DFT results

formula, symmetry, system, method, remark, result, lab value
WAlN2, P3m1, "(11-20) surface, 6.0 Å film", PBE, -, ionization energy 3.81 eV, -
hexagonal La2O3, "P-3m1, No. 164", "neutral La self-interstitial, (0001) biaxial strain ε = +2%, 30-atom cell, O-rich limit", SevenNet-0 (machine-learned potential), -, formation energy 12.32 eV, -
Sr3Ca5In2Bi2, "Fmm2, No. 42", -, SCAN, -, electronic density of states near the Fermi level (within about 0.4 eV) 0.598 states/eV per atom, -
FeIn2S4, "I41/amd, No. 141", "Au-on-Fe substitution, 1/4 substitution", rSCAN, doubtful: it includes the strain energy of another functional's geometry, energy of substitution 0.89 eV, -
(001)-oriented HfSiO4 surface, "P21/c, No. 14", film thickness 10.0 Å, HSE06@PBE, -, calculated bandgap energy 5.06 eV, bulk HfSiO4 (amorphous): band gap = 6.0 eV
Cu2CdTiS4, "I-42m, No. 121", "neutral Ti vacancy, vs. pure elements, 32 atoms/cell", r2SCAN, doubtful: it includes the strain energy of another functional's geometry, formation energy 6.69 eV, -
(0001)-oriented Cu2Al3 surface, "P-3m1, No. 164", film thickness 15.0 Å, LDA, -, calculated bandgap energy 0.00 eV, -
(11-20)-oriented Pb3C2Ge surface, "P3m1, No. 156", film thickness 4.0 Å, vdW-DF, doubtful: it includes the strain energy of another functional's geometry, surface formation energy 0.55 J/m^2, -
(100)-oriented Si2CGe surface, "Pmn21, No. 31", film thickness 6.7 Å, PBEsol, doubtful: it includes the strain energy of another functional's geometry, surface formation energy 0.90 J/m^2, -
gamma-CuBr, F-43m, "(110) surface, 4.0 Å film", PBE, -, electron affinity χ 3.28 eV, -
(100)-oriented ordered PbS0.5Se0.5 surface, "P4/nmm, No. 129", film thickness 8.6 Å, PW91, -, ionization energy 4.53 eV, -
MnP-type PtGe, Pnma, "(001) surface, 9.1 Å film", r2SCAN+rVV10, -, WF 4.83 eV, -
(110)-oriented CoPd2Ni surface, "Pmm2, No. 25", film thickness 10.6 Å, PBEsol, -, magnetic moment 0.84 μ_B/atom, -
Ga6PAs5, Cm, "(010) surface, 6.1 Å film", HSE06@PBE, -, "calculated direct gap Eg,dir 1.344 eV", -
HfTiSi2Ge2, "P2, No. 3", -, PBEsol, -, calculated bandgap energy 0.00 eV, -
Sr2SbPSe6, -, 2D sheet, PBEsol, -, calculated bandgap energy 1.71 eV, -
HfZrCo2Ni2Si4, "C2/m, No. 12", -, LDA, -, calculated bandgap energy 0.00 eV, -
ordered Sb2Se0.5Te2.5, "C2/m, No. 12", "2D sheet, 2 ML", r2SCAN+D3(BJ), -, "calculated direct gap Eg,dir 0.546 eV", -
Al3Sn, "I4/mmm, No. 139", -, r2SCAN, -, electronic density of states near the Fermi level (within about 0.2 eV) 0.398 states/eV per atom; ⟨vF⟩ 14.04 10⁵ m/s, -
(001)-oriented ST12 Ge surface, -, "slab thickness 3.6 Å, H-passivated", PBE, -, ionization energy 5.76 eV, -
GeSi2C2Sn, "I-4m2, No. 119", -, PBEsol, -, a-axis length 3.475 Å; c-axis lattice parameter 15.21 Å, -
orthorhombic BaBr2, -, "neutral Ba self-interstitial, Br-rich environment, 24 atoms per supercell", TPSS, doubtful: it includes the strain energy of another functional's geometry, formation energy 9.94 eV, -
SnGe2O6, "C2/c, No. 15", "Bi-on-Sn substitution, 1/4 substitution", r2SCAN, -, M_tot per cell 1 Bohr magnetons; maximum site-projected spin moment 0.185 Bohr magnetons, -
GeSi5, "P2/m, No. 10", -, PBEsol, -, average distance from Ge to its 4 nearest neighbors 2.408 Å, -
Y2TaNbO8, "C222, No. 21", -, SevenNet-l3i5 (machine-learned potential), doubtful: the cell and its end members may not have kept one structure, alloy formation enthalpy from the I-4m2 parent compounds YNbO4 and YTaO4 -0.105 meV atom⁻¹, -
ordered Sn0.125Ge0.125Si0.75, "Amm2, No. 38", -, PBE, -, calculated density 3.316 g/cm^3; nearest-neighbor distance averaged over all atoms 2.420 Å; a-axis length 3.979 Å; b lattice parameter 8.004 Å; c-axis lattice parameter 11.31 Å; average distance from Ge to its 4 nearest neighbors 2.476 Å, -
GeGa2Te4, R3m, "sheet, 1 layer", LDA, "doubtful: the k-mesh, or the interpolation on it, may be too coarse", electronic density of states near the Fermi level (within about 0.2 eV) 0.217 states/eV per atom, -
InGaAlAs3, Cm, "neutral In-on-Al antisite (site 2 of 2), 36-atom cell", r2SCAN+D3(BJ)-ATM, -, calculated widest DOS gap near the Fermi level EF 1.050 eV; calculated E_LUMO − E_HOMO 1.050 eV, -
(11-20)-oriented ordered Sn0.5Ge0.25Si0.25 surface, "P3m1, No. 156", "slab thickness 4.3 Å, H-passivated", PET-OMat-S (machine-learned potential), -, surface energy referenced to the bulk and molecular H2 0.134 J/m^2, -
C54 TiSi2, Fddd, "(100) surface, 9.5 Å film", vdW-DF-C09, -, WF 3.80 eV, TiSi2 (Fddd): work function = 4.53 eV (photoemission in ultrahigh vacuum)
InGaO3, "R3c, No. 161", "Cd-on-In substitution, Cd doping level: 12.5%", PBEsol, -, a-axis length 5.275 Å; c-axis lattice parameter 13.81 Å; mean dopant-site bond length (CN = 6) 2.259 Å; ΔV_atom/V_atom 0.268 %, -
ZrTiN2, R-3m, "neutral N interstitial, 28-atom cell", optB88-vdW, -, electronic density of states near the Fermi level (within about 0.4 eV) 0.350 states/eV per atom, -